DFT results

Ni3BP (Cmcm, orthorhombic) / DFT (PBE) / atomic volume 10.4 Å³/atom
GaAlN2 (P3m1, trigonal), -1% biaxial strain in the (0001) plane / r2SCAN meta-GGA / atomic volume 10.9 Å³/atom
Sn2SiGe3 (Imm2, orthorhombic), +1% biaxial strain in the (001) plane / DFT (PBEsol) / atomic volume 26.3 Å³/atom
Pt4GeSi3 (Pm, monoclinic), -2% uniaxial strain along [100] / DFT-LDA / atomic volume 15.0 Å³/atom
InVP2I2 (P-6m2), +0.5% biaxial strain in the (0001) plane / PBE+D3(BJ) / atomic volume 25.4 Å³/atom
Nb2CSn MAX phase (P6_3/mmc, hexagonal) / DFT (PBE) / atomic volume 16.2 Å³/atom
In2GaAsSb2 (P3m1, trigonal) / DFT (PBE) / atomic volume 32.0 Å³/atom
1T-nickel ditelluride (P-3m1, trigonal) / rev-vdW-DF2 / atomic volume 22.6 Å³/atom; vs measured: volume 22.94 Å³/atom (diffraction)
CoFe3B4 (Pm) / DFT (PBE) / atomic volume 7.9 Å³/atom
SiGe (P-3m1, trigonal), +3% biaxial strain in the (0001) plane / LAK / atomic volume 23.4 Å³/atom
VZr2N3 (P-3m1, trigonal) / DFT (PBE) (remark: doubtful) / atomic volume 11.0 Å³/atom
CuAu-I ordered InGaAs2 / DFT (PBEsol) / atomic volume 25.4 Å³/atom